We ran MACE-MPA-0 (machine-learned potential) on orthorhombic WNb2TaO8 in Cmm2 (remark: doubtful: it relaxed to a cell whose proportions differ from the given one's by over 8%) and found that its G_Hill is 52.72 GPa and its Young's modulus E in the Hill approximation is 143.4 GPa.
We ran SevenNet-l3i5 (machine-learned potential) on orthorhombic Al2Sc2ZnMgO8 in Imm2 and found that its G_Hill is 77.71 GPa, its Young's modulus E in the Hill approximation is 200.8 GPa, its maximum phonon frequency at Γ (simulation cell) is 656.5 cm-1, its mixing energy relative to MgZnAl4O8 and MgZnSc4O8 in the F-43m structure is 50.54 meV atom⁻¹, its Poisson's ratio (Voigt–Reuss–Hill average) is 0.292 and its isotropic aggregate V_P is 8.239 km/s.
When monoclinic V2Nb4C3N3 in C2/m is calculated with PET-OMat-S (machine-learned potential), the G_Hill is 139.4 GPa and the Young's modulus E in the Hill approximation is 356.6 GPa.
When hexagonal Co3Mn3As2P in P-6 is calculated with MACE-MPA-0 (machine-learned potential), the G_Hill is 64.49 GPa, the Young's modulus E in the Hill approximation is 167.4 GPa, the maximum phonon frequency at Γ (simulation cell) is 373.6 cm-1 and the mixing energy relative to MnCoP and MnCoAs in the P-62m structure is 8.859 meV atom⁻¹.
We ran MACE-MPA-0 (machine-learned potential) on monoclinic NiRuSi4 in C2/m and found that its G_Hill is 41.43 GPa, its Young's modulus E in the Hill approximation is 114.9 GPa, its Poisson's ratio (Voigt–Reuss–Hill average) is 0.387, its isotropic aggregate V_P is 6.484 km/s, its polycrystalline transverse sound velocity is 2.785 km/s and its Θ_D (elastic) is 387.9 K.
We ran SevenNet-l3i5 (machine-learned potential) on cubic ordered Sr0.25Ca0.75 in Pm-3m and found that its G_Hill is 6.58 GPa, its Young's modulus E in the Hill approximation is 17.06 GPa, its alloy formation energy referenced to the Fm-3m phases of strontium and calcium is 13.29 meV atom⁻¹, its Poisson's ratio (Voigt–Reuss–Hill average) is 0.295, its isotropic aggregate V_P is 3.451 km/s and its polycrystalline transverse sound velocity is 1.860 km/s.
When ferroelectric LiTaO3 in R3c is calculated with PBE, the G_Hill is 82.08 GPa, the Young's modulus E in the Hill approximation is 200.7 GPa, the single-crystal elastic constant C11 is 218.6 GPa, the single-crystal elastic constant C12 is 50.12 GPa, the single-crystal elastic constant C13 is 74.70 GPa and the single-crystal elastic constant C33 is 256.3 GPa. As measured, it has a shear modulus of 92.02 GPa (trigonal, 298 K, Hill average of measured adiabatic single-crystal elastic constants), a Young's modulus of 200 GPa (approximate value), a C11 of 233 GPa (296 K, ultrasonic velocities), a C12 of 47 GPa (trigonal, single crystal, constant electric field), a C13 of 80 GPa (trigonal, single crystal, constant electric field) and a C33 of 275 GPa (trigonal, single crystal, constant electric field).
We ran SevenNet-l3i5 (machine-learned potential) on Sr3Ca5 in I4/mmm and found that its G_Hill is 6.27 GPa, its Young's modulus E in the Hill approximation is 16.35 GPa, its maximum phonon frequency at Γ (simulation cell) is 137.8 cm-1, its alloy formation energy referenced to the Fm-3m phases of strontium and calcium is 16.66 meV atom⁻¹, its Poisson's ratio (Voigt–Reuss–Hill average) is 0.304 and its isotropic aggregate V_P is 3.299 km/s.